Calculated properties

Task: estimate the revPBE result for ordered Si0.5Ge0.5 (R-3m) (uniaxially strained by +1% along [0001]).
Answer: calculated minimum direct energy gap 1.043 eV

Q: What does GGA-PBEsol give for ordered Sn0.125Ge0.125Si0.75 (P3m1) (remark: doubtful: it includes the strain energy of another functional's geometry)?
A: The ΔE_f is 0.1 eV per atom.

Experiment gives GeSe (Pnma) at ambient pressure a volume of 22.57 Å³/atom (diffraction).
Task: estimate the TPSS result for cubic GeSe (at 2 GPa).
Answer: volume per atom 21 Å³/atom

Q: What does rev-vdW-DF2 give for ordered ZrS0.5Se1.5 (P-3m1) (ordering with P-3m1 symmetry, 12% of pairs unlike)?
A: The ΔE_f is -1.5 eV per atom.

Task: estimate the PBE+D3(BJ) result for WSe3 (P-421m) (+1.6% biaxial strain in the (001) plane, other dimensions held).
Answer: calculated minimum direct energy gap 0.480 eV

Task: estimate the HSE06 hybrid DFT result for ordered Sc0.5In0.5N (Pna2_1).
Answer: calculated minimum direct energy gap 3.267 eV

Q: What does MACE-MPA-0 (machine-learned potential) give for double perovskite LiSr2ReO6 (Fm-3m)?
A: The bulk elastic modulus is 93 GPa.

Task: estimate the DFT-LDA result for AlB2As3 (P-6m2).
Answer: density of states within about 0.4 eV of the Fermi energy 0.257 states/eV per atom

In experiments on TaC (Fm-3m), the volume is 11.04 Å³/atom (diffraction).
Q: What does GGA-PBEsol give for cubic TaC?
A: The volume per atom is 11 Å³/atom.

Task: estimate the PET-MAD-S 1.6 (machine-learned potential) result for NbMo3N4 (P2/m).
Answer: lowest ω_opt(Γ) (< 0 if imaginary) -216.6 cm^-1

Task: estimate the PBE+D3(BJ) result for InGaSe2Te (R3m) (at 2 GPa).
Answer: density of states within about 0.2 eV of the Fermi energy 0.251 states/eV per atom

Task: estimate the HSEsol result for MnMoN2 (P-6m2) ((11-20) biaxial strain, ε = -1%).
Answer: total magnetic moment per atom 0.0 μB/atom

Q: What does PET-OMat-S (machine-learned potential) give for BaCu2S3 (Cmcm)?
A: The bulk elastic modulus is 43 GPa.

Task: estimate the GGA-PBEsol result for Ba2AlTaO6 (P4/mmm).
Answer: volume per atom 13 Å³/atom

Task: estimate the GLLB-SC result for Cd5PbS6 (Cm) (on the lattice of Cd5HgS6).
Answer: effective mass of electrons 0.32 m_e

Task: estimate the GGA-PBE result for La2YLuO6 (P3m1) (remark: without LO-TO splitting).
Answer: top zone-centre optical mode 526 cm^-1

Task: estimate the r2SCAN meta-GGA result for TeSnO4 (Cmmm) (remark: doubtful: it includes the strain energy of another functional's geometry).
Answer: ΔE_f -1.3 eV per atom

Task: estimate the RPBE result for NiAl2 (I4/mmm) ((001) biaxial strain, ε = -0.5%).
Answer: volume per atom 14 Å³/atom

Q: What does GGA-PBEsol give for CsRbCl2 (P-3m1)?
A: The effective mass of electrons is 0.41 m_e.

In the lab, unstrained Ga2O3 (C2/m) shows a volume of 10.44 Å³/atom (273 K, diffraction).
Task: estimate the GGA-PBEsol result for α-Ga2O3 (R-3c) (+1% uniaxial strain along [0001]).
Answer: volume per atom 10 Å³/atom

Task: estimate the DFT-LDA result for SnTaMoSe6 (P3m1).
Answer: density of states within about 0.2 eV of the Fermi energy 0.400 states/eV per atom

As measured, unstrained SiO2 (P42/mnm) has a highest zone-centre phonon of 966.2 cm⁻¹ (Raman).
Task: estimate the GGA-PBEsol result for SiO2 (Pna2_1) (+1.6% strain along [001], no Poisson relaxation) (remark: without LO-TO splitting).
Answer: top zone-centre optical mode 1180 cm^-1

Experiment gives NaCuSe (P4/nmm) a volume of 19.11 Å³/atom (diffraction).
Task: estimate the DFT-LDA result for NaCuSe (P4/nmm).
Answer: volume per atom 18 Å³/atom

Task: estimate the LAK result for Li5Bi (R32).
Answer: density of states within about 0.2 eV of the Fermi energy 0.357 states/eV per atom